Formula; Symmetry; System; Theory; Remark; ω_max(Γ) [1/cm]; expt.
IrN2; P21/c; +0.75% axial strain in the [100] direction; PBEsol; without LO-TO splitting; 872; -
Fe2PtPd; P4/mmm; +1.6% biaxial strain in the (001) plane; EAM (force field); without LO-TO splitting; 250; -
KGaSe2; I4/mcm; at the lattice parameters of KGaPo2; HSE06; without LO-TO splitting; 235; -
YScO3; Imma; under 15 GPa pressure; PBEsol; without LO-TO splitting; 777; -
MgBe2ZnS4; P-42m; under biaxial strain of -1% in the (001) plane; r²SCAN; without LO-TO splitting; 566; -
Ba2SrMn2O8; R-3m; under biaxial strain of +0.75% in the (0001) plane; MACE-MPA-0 (machine-learned potential); without LO-TO splitting; 839; -
Sn2Sb2STe4; P-3m1; -; r2SCAN+rVV10; without LO-TO splitting; 196; -
Hf2SnSb3; P-4m2; under biaxial strain of +2.25% in the (100) plane; HSE06; without LO-TO splitting; 196; -
TaIr5; Cmmm; under biaxial strain of +1.5% in the (001) plane; HSE06; without LO-TO splitting; 209; -
Sc3GeTe2; Immm; at the lattice parameters of Sc3SiTe2; PBEsol; without LO-TO splitting; 252; -
Na2PdC2; P-3m1; -; PBEsol; without LO-TO splitting; 1845; highest zone-centre phonon 1862 cm⁻¹ (powder, Raman)
NaRuF6; R-3; -; r²SCAN; without LO-TO splitting; 660; -
CoSi; Pnma; +0.5% axial strain in the [010] direction; r²SCAN; without LO-TO splitting; 465; unstrained CoSi (P213): highest zone-centre phonon 420 cm⁻¹ (single crystal, infrared reflectivity)
PbMnF6; R-3m; -; HSE06; without LO-TO splitting; 625; -
In2Al2N3As; Cmm2; under 4.5 GPa pressure; PBEsol; without LO-TO splitting; 634; -
Na2ZnO2; R-3m; -; r²SCAN; without LO-TO splitting; 419; -
RbScIn2I6; R3; -; r²SCAN; without LO-TO splitting; 190; -
Ga2Al2AsSb3; P3m1; -; LDA; without LO-TO splitting; 336; -
CrB4; Immm; -1.6% axial strain in the [100] direction; r²SCAN; without LO-TO splitting; 973; -
AgCuIn2Te4; I-4; under 3 GPa pressure; HSE06; without LO-TO splitting; 188; -
NbNi5; F-43m; under 6 GPa pressure; HSE06; without LO-TO splitting; 472; -
In5P4Sb; Imm2; -; PET-OMAD-S (machine-learned potential); without LO-TO splitting; 327; -
WMoRhRu; Pmmm; -; MACE-MPA-0 (machine-learned potential); without LO-TO splitting; 179; -
Sc2Ir; I4/mmm; -; optPBE-vdW; without LO-TO splitting; 260; -